First-principles data

- Cd$_3$Pt [I4/mmm]: PET-OMat-S (machine-learned potential) bulk modulus 90 GPa
- Föppl-structure LiO, -1.5% uniaxial strain along [1-100]: TASK computed E$_{gap}$ 3.67 eV [experimental value: unstrained LiO (P63/mmc): optical gap 3.0 eV (powder, 295 K, UV/Vis diffuse reflectance)]
- MnCaO$_2$ [P4/mmm], spins up-up-down-down: DFT-PBEsol electronic density of states near the Fermi level (within about 0.4 eV) 0.251 states/eV per atom, maximum spin magnetic moment on a single atom 3.001 Bohr magnetons, relative total energy (ferromagnetic start = 0) -35.64 meV per Mn atom
- CaPbSn4 [Immm]: PET-OMat-S (machine-learned potential) (remark: without LO-TO splitting) maximum zone-center phonon frequency (no LO-TO splitting) 169 cm-1
- PtTlSbO$_6$ [P312]: DFT-r2SCAN crystallographic density D$_x$ 9.044 g/cm³, average nearest-neighbor distance 2.031 Å, a-axis length 5.266 Å, unit-cell parameter c 4.719 Å, Sb-site bond length averaged over the 6 nearest neighbours 1.996 Å
- Cs2FeBrF6 [I4/mmm], spins alternating (101) planes: mTASK net spin moment 0.00 μ_B/atom
- Cs2Na2ZrSe4 [C222]: DFT-HSE06 computed E$_{gap}$ 3.41 eV
- NbIr [Pmma]: rVV10 cell volume per atom 16.7 Å3/atom [experimental value: NbIr (P4/mmm): volume 15.66 Å³/atom (diffraction)]
- Bi$_2$Sc$_6$SbTe$_3$ [C2/m], -1.5% biaxial strain in the (001) plane: DFT-r2SCAN cell volume per atom 25.7 Å3/atom
- Sc$_5$Ge$_3$ [P6$_3$/mcm], +3% biaxial strain in the (0001) plane: DFT-r2SCAN (0001) out-of-plane strain -1.289 %
- PdYbAs [P-62m], at 2 GPa: LDA (VWN) electronic density of states near the Fermi level (within about 0.2 eV) 2.259 states/eV per atom
- CdMnPbF$_6$ [P312], on the lattice of PbMnZnF6: DFT-PBEsol average nearest-neighbor distance 2.117 Å, Cd-site bond length averaged over the 6 nearest neighbours 2.196 Å